Calculated properties

| crystal | symmetry | case | theory | remark | result | experiment |
|---|---|---|---|---|---|---|
| orthorhombic Sc4AsTe3 | Cmmm | - | DFT-PBEsol | - | density of states within about 0.2 eV of the Fermi level 0.543 states/eV per atom | - |
| orthorhombic Rb2WClI2Br3 | Fmm2 | uniaxially strained by +1% along [100], zero transverse strain | DFT-r2SCAN | - | density of states within about 0.2 eV of the Fermi level 1.182 states/eV per atom | - |
| tetragonal VFe2Ni5 | I4/mmm | - | DFT-PBEsol | doubtful | density of states within about 0.2 eV of the Fermi level 0.867 states/eV per atom; spin polarisation near the Fermi level -61.12 %; shear modulus (Hill average) 106.1 GPa; Young's modulus (Hill average) 274.1 GPa; elastic constant C11 396.3 GPa; elastic constant C12 79.23 GPa | - |
| trigonal Ir3CuAl6 | P3m1 | - | optB88-vdW | - | density of states within about 0.2 eV of the Fermi level 0.393 states/eV per atom | - |
| orthorhombic FeNi5 | Cmmm | lattice parameters set to FePd5 values | r2SCAN+rVV10 | - | density of states within about 0.2 eV of the Fermi level 0.797 states/eV per atom; spin polarisation near the Fermi level -62.12 %; largest spin moment on one atom 3.379 μB | - |
| trigonal LiSmPd2P2 | P-3m1 | - | DFT-PBEsol | - | density of states within about 0.2 eV of the Fermi level 1.676 states/eV per atom; spin polarisation near the Fermi level 71.24 %; largest spin moment on one atom 5.312 μB | - |
| rhombohedral MoPd3 | R-3m | - | DFT-HSE06 | - | density of states within about 0.2 eV of the Fermi level 0.790 states/eV per atom; mean Fermi velocity 4.896 10⁵ m/s | - |
| cubic Nb3Ru | Pm-3n | +1% uniaxial strain parallel to [111] | AM05 | - | density of states within about 0.2 eV of the Fermi level 0.727 states/eV per atom | - |
| rhombohedral FeMn3Ni3 | R3m | lattice parameters set to FePt3Ni3 values | BEEF-vdW | - | density of states within about 0.2 eV of the Fermi level 1.217 states/eV per atom; spin polarisation near the Fermi level -4.80 %; largest spin moment on one atom 3.293 μB | - |
| tetragonal Pd2Co3Pt2Ni | I-4m2 | biaxially strained by +0.75% in the (100) plane | DFT-r2SCAN | doubtful: the cells may differ in a second way, such as a distortion that only some of them made, so their differences needn't come from the stated change | density of states within about 0.2 eV of the Fermi level 0.905 states/eV per atom | - |
| tetragonal WPt4 | I4/m | - | HISS | - | density of states within about 0.2 eV of the Fermi level 0.546 states/eV per atom | - |
| monoclinic Ta2NiAs | P2_1/m | biaxially strained by -1% in the (100) plane | DFT-PBEsol | - | density of states within about 0.2 eV of the Fermi level 0.502 states/eV per atom; energy relative to the unstrained cell 3.013 meV/atom; mean in-plane stress, positive in tension -3.201 GPa | - |
| TiTa2Mo5 | I4/mmm | -0.8% uniaxial strain along [110] | DFT-r2SCAN | - | density of states within about 0.2 eV of the Fermi level 0.763 states/eV per atom; energy relative to the unstrained cell 0.481 meV/atom; uniaxial stress, positive in tension -1.308 GPa | - |
| rhombohedral ScNiO3 | R3c | - | DFT-PBEsol | - | density of states within about 0.2 eV of the Fermi level 0.287 states/eV per atom; spin polarisation near the Fermi level 8.20 %; shear modulus (Hill average) 64.08 GPa; Young's modulus (Hill average) 172.2 GPa; elastic constant C11 305.9 GPa; elastic constant C12 183.2 GPa | - |
| Co2B | I4/mcm | +1% uniaxial strain along [110] | optB86b-vdW | - | density of states within about 0.2 eV of the Fermi level 1.081 states/eV per atom; spin polarisation near the Fermi level -49.17 %; largest spin moment on one atom 0.893 μB | unstrained Co2B (tetragonal I4/mcm): ordered moment 0.76 μB (for Co, magnetization) |
| CrIr7 | Fm-3m | +3% biaxial strain in the (111) plane | MS-PBEl | - | density of states within about 0.2 eV of the Fermi level 0.828 states/eV per atom; spin polarisation near the Fermi level 17.12 %; largest spin moment on one atom 2.519 μB; energy relative to the unstrained cell 57.39 meV/atom; mean in-plane stress, positive in tension 20.65 GPa | - |